First-principles data

Crystal  Symmetry  System  Theory  Remark  Result  expt.
Ge5 S4 Te1  I-4m2  -  DFT (r2SCAN)  -  mean atomic volume 22.6 Å^3/atom  -
Al1 In1 O6 W1  P312  under biaxial strain of -1% in the (10-10) plane  hybrid DFT (HSE06)  -  calculated direct gap Eg,dir 3.996 eV  -
Hg1 S4 Te2 Zn5  R3  -  PET-OMAD-S (machine-learned potential)  without LO-TO splitting  maximum zone-center phonon frequency (no LO-TO splitting) 315 1/cm  -
Ga3 O7 V1  R3m  under biaxial strain of +2% in the (11-20) plane  DFT (PBEsol)  -  lowest q = 0 optical phonon frequency ν_opt (minus sign if imaginary) 43.12 1/cm; mean clamped-ion dielectric constant 4.253; n_avg (long-wavelength limit, mean over directions) 2.062  -
Al2 At3  I41/amd  in the Tl2At3 lattice  DFT (r2SCAN)  doubtful: the k-mesh, or the interpolation on it, may be too coarse  density of states within about 0.2 eV of the Fermi energy 0.431 states/eV per atom  -
Al1 N6 Sc1 Y4  C2/m  -  AM05  -  ΔHf -1.75 eV atom⁻¹  -
Cd1 Pb2 Se4 Sn1  R3m  -  AM05  -  harmonic average of the effective mass of holes over crystal directions 0.189 m_0  -
K2Li3I5  C2/m  +1.8% shear strain between [001] and [010]  DFT (PBEsol)  -  lowest q = 0 optical phonon frequency ν_opt (minus sign if imaginary) 34.85 1/cm  -
Bf-titanium monoboride  -  -  PET-OMAD-S (machine-learned potential)  -  mean atomic volume 10.4 Å^3/atom  TiB (Pnma): volume 10.67 Å³/atom (diffraction)
Mg4LaZn  P4/mmm  -  AM05  -  ΔHf -0.05 eV atom⁻¹  -
Al1 Sb1 Te1 Zn1  R3m  -  TASK  -  average electron effective mass 0.18 m_0  -
Cd1 Sc2 Se1 Te3  P1  -  DFT (LDA)  -  mean atomic volume 32.1 Å^3/atom  -